Task: estimate the r²SCAN result for Cs₂TlBiF₆ [Fm-3m].
Answer: volume 23.5 Å³/atom
As measured, it has a volume of 23.01 Å³/atom (diffraction).

Q: What does r²SCAN give for MoSe2 [P63/mmc]?
A: The mean electron mass is 0.57 m_e.
In the lab, MoSe2 (1H monolayer, P63/mmc) shows an electron mass of 0.8 m_e (monolayer, temperature dependence of Shubnikov-de Haas oscillation amplitude).

Task: estimate the r²SCAN result for Zr₃FeH₈ [Pm-3m].
Answer: energy of formation -0.41 eV/atom

Task: estimate the DD-r²SCANH with spin-orbit coupling result for RbBe₂F₅ [C2].
Answer: theoretical band gap 13.91 eV

Q: What does r²SCAN+rVV10 give for TiSiSe4 [Cmcm]?
A: The energy of formation is -0.73 eV/atom.

Task: estimate the r²SCAN result for α-PbSnF₄ [P4/nmm].
Answer: volume 16.3 Å³/atom

Task: estimate the r²SCAN result for Rb₂Na₅CaH₄ [P4/mmm].
Answer: resistivity at 300 K of a square wire 8 nm wide in r2SCAN 28.3 μΩ cm

Task: estimate the r²SCAN+D3 result for KLi₂NbS₄ [I-42m].
Answer: theoretical Kane energy of the transition across the least direct gap 1.08 eV